At the PBEsol level, hexagonal CdPd₂ [P6₃/mmc, #194] shows a volume of 16.1 Å³ per atom.

At the r2SCAN+D3(BJ) level, SbSeBr [P3m1] (P3m1 order with 12% unlike pairs) shows a volume of 29.6 Å³ per atom.

At the r2SCAN level, rhombohedral ScSiO [R3̄m, #166] shows a volume of 14.7 Å³ per atom.

According to r2SCAN+D3(BJ)+SOC, IrBiS [P213] (-2.4% uniaxial strain along [001]) has a volume of 19.2 Å³ per atom.

According to SG4, tetragonal Bi₂Ba₄S [I4/mmm, #139] has a volume of 43.1 Å³ per atom.

According to rVV10, triclinic C₆H₈N₃O₅Re [P1̄, #2] (at 2 GPa) has a volume of 9.2 Å³ per atom. Measurements on C6H8N3O5Re (P-1) at ambient pressure find a volume of 10.56 Å³/atom (292 K, diffraction).

According to vdW-DF3-opt1, monoclinic NiPd₂CoSi₄ [Pm, #6] has a volume of 13.3 Å³ per atom.

At the r2SCAN level, cubic Cu₃MoTe₄ [P4̄3m, #215] shows a volume of 25.6 Å³ per atom.

According to MS2, tetragonal HfMgO₃ [P4mm, #99] has a volume of 13.5 Å³ per atom.

At the r2SCAN+D3(BJ) level, monoclinic S [P2₁/c, #14] (at 4 GPa) shows a volume of 20.3 Å³ per atom. In experiments on S (P21/c) at ambient pressure, the volume is 24.41 Å³/atom (diffraction).

At the HISS level, c-Hf₃N₄ (+1.2% uniaxial strain along [111]) shows a volume of 10.7 Å³ per atom. Experimentally, unstrained Hf3N4 (I-43d) has a volume of 10.75 Å³/atom (diffraction).

According to r2SCAN, monoclinic MgSnPbTe₃ [C2, #5] has a volume of 31.4 Å³ per atom.